Simulation summary

formula & space group & case & functional & remark & result & observed \\
\hline
TiNb$_5$C$_5$ & No. 12 & (001)-oriented surface, half a layer of Nb termination above NbC & r2SCAN & - & outer atoms move out from slab middle (Nb) -0.22 Å & - \\
fcc Ir & Fm-3m & dilute Zn solute & r2SCAN & it replaces Ir & heat of solution from its element -0.21 eV; heat of solution at saturation 0.28 eV; change of volume -0.6 Å³ per solute atom; strongest binding with a neighbouring vacancy -0.12 eV & - \\
EuBN$_2$ & No. 167 & (01$\bar{1}$2)-oriented surface, Eu termination above N & r2SCAN & - & outer atoms move out from slab middle (Eu) -0.23 Å & - \\
CuSbF$_6$ & No. 225 & (110)-oriented surface, 2 F termination above CuSbF$_2$ & r2SCAN & - & surface energy 0.3 J/m2 & - \\
Ba$_2$LaMoO$_6$ & No. 12 & (31$\bar{1}$)-oriented surface, O termination above O and O & r²SCAN+U & - & tensile surface stress averaged over directions 0.7 N/m & - \\
InGaZnO4 & P2/m & N on O's site next to W on In's site, an ordered alloy & HSE06 & N_O–W_In(+7) has rearranged away from the named sites; N_O–W_In(+7) may not be converged; N_O(+4) may not be converged; W_In(+3) may not be converged & binding energy (positive if they attract) (N_O(+4) + W_In(+3) → N_O–W_In(+7)) -2.42 eV & - \\
herzenbergite (SnS) & - & In$_{\mathrm{Sn}}$ & r²SCAN+rVV10 with HSE06 band edges & - & transition level above valence band (+1/0) 0.14 eV; transition level below conduction band (+1/0) 1.04 eV; transition level above valence band (0/-1) 0.32 eV; transition level below conduction band (0/-1) 0.86 eV & - \\
Ni$_2$Pt$_3$Zn & No. 123 & (100)-oriented surface, half a layer of Ni$_2$Zn termination above 3 Pt & r2SCAN & - & outer atoms move out from slab middle (Ni) -0.27 Å; outer atoms move out from slab middle (Zn) -0.13 Å & - \\
Ni3In2S2 & R-3m & (0001) surface, ending in half a plane of In over S & r2SCAN & - & tensile surface stress averaged over directions 1.1 N/m & - \\
CaZnOS & No. 186 & V$_{\mathrm{Zn}}$, in the growth that favours it most & r²SCAN with HSE06 band edges & - & formation energy with Fermi level at valence band top (charge -2) 5.86 eV & - \\
HgCdS2 & Pna21 & (100) surface, ending in HgCdS2 over HgCdS2, from the bulk band edges & r²SCAN+rVV10 & - & electron affinity 5.3 eV & - \\
HfSiO4 & I41/amd & B on Si's site next to P on Si's site & r2SCAN & - & transition level above valence band (+2/+1) -0.34 eV; transition level above valence band (+1/0) 0.26 eV; transition level above valence band (0/-2) 5.12 eV & - \\
HfNiGe & No. 62 & (101)-oriented surface, Ge termination above Hf & r2SCAN & - & outer atoms move out from slab middle (Ge) 0.07 Å & - \\
SrMgSbF & No. 129 & (101)-oriented surface, Sr termination above MgF, from the bulk band edges & r2SCAN & - & electron affinity 1.7 eV & - \\
monoclinic LuNiO$_3$ & - & - & r²SCAN+U & - & volume 10 Å³/atom & volume 10.31 Å³/atom (diffraction) \\
double perovskite Sr$_2$YTaO$_6$ & - & Sr$_{\mathrm{Y}}$ & r²SCAN with HSE06 band edges & - & unpaired electrons (charge +1) 0.00; unpaired electrons (charge 0) 1; unpaired electrons (charge -1) 0.00 & - \\